Calculated properties

With PBEsol, we obtain for MnGa₂O₄ (manganese gallate) in Fd3̄m (-3% uniaxial strain along [110]) a volume of 10.6 Å³/atom. Calculations on NbOTe in Cmmm with PBEsol yield a volume of 18.2 Å³/atom. With PBEsol, we obtain for ZrMoS₅ in I4mm (at 6 GPa) a volume of 21.7 Å³/atom. Calculations on tetragonal TaRu with PBEsol yield a volume of 15.5 Å³/atom. In experiments on TaRu (P4/mmm), the volume is 15.96 Å³/atom (diffraction). Calculations on Ag3AsO4 in P-43n with SevenNet-l3i5 (machine-learned potential) yield a volume of 15.2 Å³/atom. Experimentally, it has a volume of 14.31 Å³/atom (diffraction). With PET-OMat-S (machine-learned potential), we obtain for ZrWGe2 in Immm a volume of 17.7 Å³/atom. Calculations on ScGa2N3 in Imm2 with MACE-MPA-0+D3(BJ) (machine-learned potential) yield a volume of 12.3 Å³/atom. With PBEsol, we obtain for HfTi in Cm a volume of 19.2 Å³/atom. Calculations on LiAsSe₂ in Cm with MACE-MPA-0+D3(BJ) (machine-learned potential) yield a volume of 20.6 Å³/atom. Experimentally, LiAsSe2 (Cc) has a volume of 21.74 Å³/atom (100 K, diffraction). Calculations on Mn₄Rh₂C in Fd3̄m with PBE yield a volume of 12.4 Å³/atom. With r²SCAN+D3(BJ), we obtain for CdAl₂SnO₆ in P3̄m1 (-1.5% biaxial strain in the (0001) plane) a volume of 11.5 Å³/atom. Calculations on ordered Ge₁.₅Si₁.₅N₄ in P6̄ (+1% biaxial strain in the (0001) plane) with SevenNet-l3i5 (machine-learned potential) yield a volume of 11.8 Å³/atom.